Simulation summary

With r²SCAN+rVV10, we obtain for TiHfCN in R3m a D(E) averaged from about 0.2 eV below to about 0.2 eV above EF of 0.279 states/eV per atom and a mean carrier speed at the Fermi energy of 7.063 10⁵ m/s.
Calculations on SnHfSr₂O₆ in P4/mmm with r²SCAN yield a calculated Eg^dir of 3.491 eV.
As measured, MnSi (P213) has a volume of 11.82 Å³/atom (diffraction). Calculations on FeSi-type MnSi with PET-OMat-S (machine-learned potential) yield a cell volume per atom of 11.6 A^3/atom.
Calculations on GaInSe₃ in P6₃/mmc with PBE yield a cell volume per atom of 25.9 A^3/atom.
With PBE, we obtain for InY2AlN4 in P-4m2 (-0.5% uniaxial strain along [100]) a cell volume per atom of 15.2 A^3/atom.
With PBE, we obtain for MnFeNi6 in P4/mmm a cell volume per atom of 11.3 A^3/atom.
Calculations on Sn₂Ge₅C in P3m1 with MACE-MPA-0 (machine-learned potential) yield a cell volume per atom of 23.0 A^3/atom.
Calculations on CuLi₄F₅ in I4/mmm with SevenNet-l3i5 (machine-learned potential) yield a C44 of 22.82 GPa.
Calculations on Ba₄As₂O in I4/mmm (lattice fixed to that of Ba₄Sb₂O) with PET-OMat-S+D3(BJ) (machine-learned potential) yield a C44 of 15.50 GPa.
With PW91, we obtain for PtRh in P4/mmm (biaxial ε∥ = -1.6%, (110) plane) a D(E) averaged from about 0.2 eV below to about 0.2 eV above EF of 1.672 states/eV per atom.
With PBEsol, we obtain for CoCu in Pm-3m a D(E) averaged from about 0.2 eV below to about 0.2 eV above EF of 0.862 states/eV per atom, a mean carrier speed at the Fermi energy of 3.312 10⁵ m/s, a degree of spin polarisation around EF of -66.10 %, a highest spin moment of any atom of 1.436 Bohr magnetons and an energy per atom referenced to the C2/m structure of 135.9 meV/atom.
With r²SCAN, we obtain for ReZnSr₂O₆ in Fm3̄m a D(E) averaged from about 0.2 eV below to about 0.2 eV above EF of 0.403 states/eV per atom, a degree of spin polarisation around EF of 99.97 % and a highest spin moment of any atom of 0.791 Bohr magnetons.